Calculated properties

Nb3V2Mn7 (space group R3m) by DFT-r2SCAN -> magnetic moment per atom 0.00 Bohr magnetons per atom
luzonite Ga₀.₇₅Al₀.₂₅As (space group P4̄3m) by DFT-r2SCAN -> crystallographic density D_x 4.88 g/cm3, energy relative to the most stable decomposition products 3 meV/atom, crystal binding energy relative to isolated atoms 3.44 eV/atom
BiNi₃O₆ (bismuth nickel oxide) (space group Pbcm) by r2SCAN+U+rVV10 (remark: the magnetic order is undecided) -> magnetic moment per atom 0.30 Bohr magnetons per atom
As₂O₃ (space group R3̄c) by a learned potential, on a structure that the potential relaxed and DFT didn't -> MLIP-relaxed volume (no DFT relaxation) 17.12 Å³ per atom, E_f (MLIP energy and geometry, not DFT-relaxed) -1.296 eV/atom, energy relative to competing phases from a machine-learning potential, on a geometry optimized with the potential but not with DFT 85 meV/atom; vs experiment: As2O3 (P21/c): volume 15.41 Å³/atom (diffraction); As2O3 (phase not stated): formation enthalpy -157 kcal/mol (298 K)
PdSi₂P₃ (space group Imm2) by DFT-r2SCAN -> bulk modulus K 109 GPa
AuRuF₇ (gold ruthenium fluoride) (space group P2₁2₁2₁) by r2SCAN+rVV10 -> crystallographic density D_x 5.57 g/cm3, energy relative to the most stable decomposition products 8 meV/atom, crystal binding energy relative to isolated atoms 3.50 eV/atom
YAl₄N₅ (yttrium aluminum nitride) (space group Cmc2₁) by DFT-r2SCAN -> magnetic moment per atom 0.00 Bohr magnetons per atom
ZnGaAlO₄ (zinc gallium aluminum oxide) (space group C2/m) by DFT-r2SCAN -> enthalpy of formation -2.45 eV/atom